| Formula | Space group | System | Functional | Result | experiment |
|---|---|---|---|---|---|
| Cu2IrNi3 | P-3m1 | - | DFT-PBEsol | enthalpy of formation 0.05 eV per atom | - |
| β-indium monoselenide | - | -1% axial strain in the [0001] direction | GW (G₀W₀@HSE06) | calculated minimum direct band gap 1.462 eV | unstrained InSe (P63/mmc): band gap = 1.28 eV |